Computed values

tetragonal intermetallic HfMnCu4Ga2 in P4/mmm, tetragonal was studied in DFT (r2SCAN), where its average volume per atom equals 13.8 Å³/atom.
Within DFT (r2SCAN), Ta5Mo2 in I4/mmm is found to have an average volume per atom of 17.2 Å³/atom.
tetragonal In2TeS4 in I4/m, tetragonal was studied in DFT (r2SCAN), where its average volume per atom equals 26.7 Å³/atom.
Within DFT (r2SCAN), Zr3Co2Au in P4/mmm is found to have an average volume per atom of 17.6 Å³/atom.
Within PET-OMat-S (machine-learned potential), Mn5Si in P-62m is found to have an average volume per atom of 11.0 Å³/atom.
Within DFT-PBEsol, hexagonal TaNiSi (tantalum nickel silicide) in P-62m, hexagonal is found to have an average volume per atom of 13.2 Å³/atom.
orthorhombic intermetallic RhAl3 in Pnma, orthorhombic was studied in DFT-PBEsol, where its average volume per atom equals 15.6 Å³/atom.
Within DFT-PBEsol, tetragonal intermetallic Pd5AgZn4 in P4/mmm, tetragonal is found to have an average volume per atom of 14.1 Å³/atom.
cubic AgCo4MnTe8 (silver cobalt manganese telluride) in F-43m, cubic was studied in DFT (r2SCAN), where its average volume per atom equals 23.5 Å³/atom.
rhombohedral CaCu3SiGe3O12 in R-3, rhombohedral was studied in DFT (r2SCAN), where its average volume per atom equals 9.1 Å³/atom.
When Be2Pr2GeO7 (P-421m) is measured, the volume is 11.87 Å³/atom (diffraction). Within DFT (r2SCAN), tetragonal Be2Pr2GeO7 in P-421m, tetragonal (remark: not the ground state) is found to have an average volume per atom of 11.8 Å³/atom.
LiNbO3-type ZnTiO3 in R3c was studied in optPBE-vdW, where its average volume per atom equals 10.7 Å³/atom.
orthorhombic intermetallic Ti5Ni4Pd2Al in Imm2, orthorhombic was studied in DFT-PBEsol, where its average volume per atom equals 13.5 Å³/atom.
cubic RuPtP (ruthenium platinum phosphide) in F-43m, cubic was studied in r2SCAN+SOC, where its average volume per atom equals 14.4 Å³/atom.
Within PET-OMat-S (machine-learned potential), Fe5As in Cmmm is found to have an average volume per atom of 11.9 Å³/atom.
Within BEEF-vdW, Ta8Co3NiAl12 in R-3m is found to have an average volume per atom of 14.8 Å³/atom.
Within DFT (LDA), orthorhombic In6P4SbAs in C222, orthorhombic is found to have an average volume per atom of 26.7 Å³/atom.
tetragonal RbKMgH4 (rubidium potassium magnesium hydride) in I4mm, tetragonal was studied in DFT (r2SCAN), where its average volume per atom equals 16.5 Å³/atom.
Within WC, InAl2AsSb2 in Imm2 is found to have an average volume per atom of 29.1 Å³/atom.
Within SevenNet-l3i5 (machine-learned potential), PtCoNiCuRu4 in I4mm is found to have an average volume per atom of 13.2 Å³/atom.
Within DFT (r2SCAN), triclinic Li4Ga4S4TeSe3 in P1, triclinic is found to have an average volume per atom of 22.3 Å³/atom.
Within DFT-PBEsol, monoclinic intermetallic Mn3In2Al in P2/m, monoclinic is found to have an average volume per atom of 15.1 Å³/atom.
Within DFT (r2SCAN), hexagonal Zr4C2AsSe in P-6m2, hexagonal is found to have an average volume per atom of 16.5 Å³/atom.
When Cs2O (R-3m) is measured, the volume is 33.10 Å³/atom (diffraction). Within DFT-PBEsol, anti-CdCl2-type Cs2O is found to have an average volume per atom of 33.8 Å³/atom.